First-principles data

In experiments on unstrained SnO2 (P42/mnm), the volume is 11.92 Å³/atom (diffraction). With PET-OMat-S (machine-learned potential), we obtain for rutile SnO$_{2}$ (P4$_{2}$/mnm) (under biaxial strain of +4.5% in the (001) plane) a cell volume per atom of 13.5 Å³ per atom. With DFT (PBEsol), we obtain for tetragonal Al2 B1 In1 N4 (P-42m) a cell volume per atom of 10.2 Å³ per atom. Calculations on tetragonal tin silicide (SnSi$_{5}$) (I-4m2) (under biaxial strain of +3% in the (001) plane) with LAK yield a cell volume per atom of 23.7 Å³ per atom. With r2SCAN meta-GGA, we obtain for tetragonal Al1 As2 B1 (P-4m2) (4 GPa) a cell volume per atom of 17.5 Å³ per atom. With revPBE, we obtain for rhombohedral Ag$_{2}$Sn intermetallic (R-3m) a cell volume per atom of 21.6 Å³ per atom. With DFT (PBEsol), we obtain for rhombohedral beryllium zinc sulfide (BeZnS$_{2}$) (R3m) (+1% axial strain in the [0001] direction) a cell volume per atom of 16.8 Å³ per atom. Experimentally, Si (Fd-3m) has a volume of 20.02 Å³/atom (298 K, diffraction). With DFT (PBEsol), we obtain for hexagonal diamond Si a cell volume per atom of 20.0 Å³ per atom. Calculations on ZnSiN2 (R-3m) with SevenNet-l3i5 (machine-learned potential) yield a cell volume per atom of 8.9 Å³ per atom. Calculations on Cr3Si-type Mo$_{3}$Al (6 GPa) with DFT (PBEsol) yield a cell volume per atom of 14.5 Å³ per atom. With DFT (PBEsol), we obtain for tetragonal TiIrAl intermetallic (I4mm) a cell volume per atom of 14.7 Å³ per atom. Experimentally, unstrained Cu (Fm-3m) has a volume of 11.81 Å³/atom (diffraction). Calculations on fcc Cu (under biaxial strain of -0.75% in the (001) plane) with GFN1-xTB (tight binding) yield a cell volume per atom of 13.9 Å³ per atom. In the lab, ZnS (P63mc) shows a volume of 19.81 Å³/atom (4-layer polytype, diffraction). With Stillinger-Weber (force field), we obtain for 4H-ZnS a cell volume per atom of 19.7 Å³ per atom. With DFT-LDA, we obtain for Zn2SSe (P-4m2) (+3% biaxial strain in the (001) plane) a cell volume per atom of 20.6 Å³ per atom. Calculations on trigonal ordered ZnS$_{0.5}$Te$_{0.5}$ (P3m1) with DFT-LDA yield a cell volume per atom of 23.1 Å³ per atom. With DFT (PBEsol), we obtain for tetragonal B1 C2 Sc2 (I4/mmm) a cell volume per atom of 11.5 Å³ per atom. When LiNbO3 (R3c) at ambient pressure is measured, the volume is 10.63 Å³/atom (293 K, diffraction). With DFT (PBE), we obtain for ferroelectric LiNbO3 (R3c) (at 16 GPa) a cell volume per atom of 9.7 Å³ per atom.